Formula & Symmetry & Case & Method & Remark & Result & experimental value \\
\hline
WMoS$_{2}$Te$_{2}$ & P3m1 & - & PBE & - & computed widest gap near the Fermi level 0.384 eV; computed gap between filled and empty levels 0.384 eV & - \\
Cd3SeTe2 & C2 & neutral Se vacancy, 24-atom cell & r2SCAN & - & density of states within about 0.4 eV of the Fermi level 0.009 states/eV per atom & - \\
Pd$_{4}$S & P-42$_{1}$c & O$_{S}$, 1-in-8 replacement & r2SCAN+SOC & - & density of states within about 0.4 eV of the Fermi level 0.590 states/eV per atom & - \\
HfNb$_{2}$CN$_{2}$ & Immm & (001) surface plane, t$_{film}$ = 9.4 Å & PBE & - & computed band gap 0.00 eV & - \\
hexagonal Na$_{3}$Bi & P6$_{3}$/mmc & neutral V$_{Na}$ (11-fold site), supercell size: 24 atoms & HSE06 & doubtful: a missing or small moment may come from starting with too little spin, or none & net spin moment of the cell 0.000 μB; largest spin moment on one atom 0.005 μB & - \\
4H-SnSe$_{2}$ & P6$_{3}$mc & with -3% equibiaxial strain applied parallel to (0001) & PBE+D3(BJ) & - & computed gap between filled and empty levels 0.180 eV & - \\
RuPd$_{2}$NiGe$_{2}$ & P4/nmm & (100) surface plane, t$_{film}$ = 3.6 Å & LDA & - & work function 5.04 eV & - \\
HfSi$_{3}$O$_{8}$ & C2 & - & PBE & - & computed band gap 5.12 eV & - \\
vacancy-ordered double perovskite Rb$_{2}$SnCl$_{6}$ & Fm-3m & (111) surface plane, t$_{film}$ = 5.8 Å & r2SCAN & - & surface energy 0.09 J/m² & - \\
O3-NaCoO$_{2}$ & - & neutral V$_{Na}$, supercell size: 28 atoms & WC & - & net spin moment of the cell 0.997 μB; largest spin moment on one atom 0.125 μB & - \\
Th$_{8}$Cd$_{3}$Cu & P422 & - & SevenNet-0 (machine-learned potential) & - & energy of formation -0.06 eV per atom & - \\
BaAlBO$_{3}$F$_{2}$ & P-62c & - & r2SCAN & - & lattice constant a 4.888 Å; lattice constant c 9.346 Å & a = 4.888, c = 9.403 Å (single crystal, 296 K, single-crystal X-ray diffraction) \\
Cs3HF2 & Immm & (001) surface, 6.4 Å film & LDA & - & surface energy 0.47 J/m² & - \\
Li$_{2}$TaNbO$_{6}$ & R3 & Ni$_{Li}$ (site 1 of 2), 1-in-8 replacement & PBEsol & - & net spin moment of the cell 1.001 μB; largest spin moment on one atom 1.072 μB & - \\
RuCoSi$_{2}$ & P2$_{1}$ & (100) surface plane, t$_{film}$ = 13.8 Å & PBE & - & net moment 0.08 μB per atom & - \\
Ge$_{3}$SiO$_{8}$ & P2/m & - & CHGNet 0.3.0 (machine-learned potential) & - & volume 9.3 Å³ per atom & - \\